Computed values

Compound, Symmetry, System, Method, Remark, Result, measured
ordered Cd0.25Mg0.75Se, Cm, -, PBE+D3(BJ), doubtful: it includes the strain energy of another functional's geometry, formation enthalpy -1.06 eV per atom, -
SnMgSiGeN4, Cm, periodic 1/1 multilayer, GGA-PBEsol, -, m_e* 0.58 m_0, -
HfZrSiGeO8, P2, periodic 2/2 multilayer, GGA-PBEsol, -, Zr–neighbour distance averaged over the 8 closest atoms 2.197 Å; Hf–neighbour distance averaged over the 8 closest atoms 2.180 Å, -
Pt, Fm-3m, -, PW91, -, V/N 15.7 Å³/atom, volume 15.08 Å³/atom (diffraction)
WSe2, -, "nanosheet, 2L, θ = 180°, Se atop Se", HSE06@PBE, -, EA 3.27 eV, -
SrZn2N2, P-3m1, -, GGA-PBEsol, -, calculated energy gap 0.43 eV, band gap 1.6 eV (powder)
ordered Ba0.5Sr0.5F2, P4/nmm, periodic 2/2 multilayer, GGA-PBE, -, V/N 18.6 Å³/atom, -
Ge2SbScSe5, -, "sheet, two layers, parallel, Se over a deeper Se", LDA, doubtful, electron work function 4.00 eV, -
hcp Ti, -, -, WC, -, density of states N(E) averaged over approximately E_F ± 0.4 eV 1.198 states/eV per atom, -
1T-TiSe2, -, -, LDA, -, V/N 20.3 Å³/atom, volume 21.80 Å³/atom (diffraction)
HfTiN2, C2/m, -, PET-OMat-S (machine-learned potential), -, Hill shear modulus 143.2 GPa; Young's modulus (Voigt–Reuss–Hill average) 360.9 GPa; Poisson's ratio (Hill) 0.261; longitudinal wave speed c_L in a polycrystal 6.716 km s⁻¹; transverse elastic wave velocity in the polycrystal 3.822 km s⁻¹; Debye temperature Θ_D from the average sound velocity 572.6 K, -
YAl2SiGe, P3m1, periodic 1/1 multilayer, PET-OMat-S (machine-learned potential), -, V/N 20.6 Å³/atom, -
ordered In0.5Ga0.5S, -, nanosheet, HSE06@PBE, -, calculated E_g^dir 2.943 eV, -
MoVS2Se2, P3m1, -, LDA, -, magnetic moment per atom 0.07 Bohr magnetons per atom, -
SnSeTe, -, "nanosheet, 2L, parallel orientation, Te eclipsing Te", revPBE+D3(BJ), doubtful, electron work function 5.21 eV, -
Co2PdPtNi2, P3m1, periodic 1/1 multilayer, PET-OMat-S (machine-learned potential), -, elastic modulus C44 73.82 GPa, -
Ti4GaSn, P-6m2, periodic 1/1 multilayer, GGA-PBEsol, -, density of states N(E) averaged over approximately E_F ± 0.4 eV 0.929 states/eV per atom, -
TaNbVC2, R3m, -, AM05, -, density of states N(E) averaged over approximately E_F ± 0.4 eV 0.418 states/eV per atom, -
CdHgZn2S2Se2, P3m1, 2 + 2 superlattice, GGA-PBEsol, -, m_e* 0.07 m_0, -
Sb2Se3, -, "sheet, two layers, parallel, Se over Sb", optB88-vdW, -, ionization potential 5.55 eV, -
Zn4TeSSe2, P3m1, periodic 3/3 multilayer, LDA, -, calculated energy gap 0.33 eV, -
Cs2Ca2Br3Cl3, P-3m1, periodic 2/2 multilayer, PET-OMAD-S+D3(BJ) (machine-learned potential), -, V/N 31.7 Å³/atom, -
Cs2Sn2IBr4Cl, P4/mmm, periodic 1/1 multilayer, r²SCAN, -, formation enthalpy -1.44 eV per atom, -
Co4Mn2TiSb, P4/mmm, periodic 1/1 multilayer, r²SCAN, doubtful, magnetic moment per atom 1.38 Bohr magnetons per atom, -